At the PBEsol level, MnFeSb (P4/nmm) shows an energy of formation of 0.06 eV per atom.
At the PBEsol level, ZnAl2O4 spinel (Fd-3m, cubic) shows a volume of 9.5 Å³ per atom. In experiments on ZnAl2O4 (Fd-3m), the volume is 9.44 Å³/atom (diffraction).
According to PBE, WMoAl10 (P312, trigonal) has an energy of formation of -0.20 eV per atom.
At the r2SCAN level, GaP (+1% uniaxial strain along [110]) shows a volume of 20.3 Å³ per atom. Measurements on unstrained GaP (F-43m) find a volume of 20.24 Å³/atom (diffraction).
According to PBEsol, Y2SbBi (R-3m) has a density of states within about 0.2 eV of the Fermi level of 0.160 states/eV per atom and a mean Fermi velocity of 7.340 10⁵ m/s.
At the PET-OMat-S (machine-learned potential) level, SnSi3 (P-4m2) (+2.25% uniaxial strain along [110]) shows a lowest optical phonon at the zone centre (negative if imaginary) of 99.55 cm⁻¹.
According to PBE, In2GaAlO6 (P-6m2, hexagonal) has a volume of 11.6 Å³ per atom.
At the PBEsol0 level, Sc2InAlN4 (Cm) (at 10 GPa) shows a computed smallest direct gap of 3.346 eV.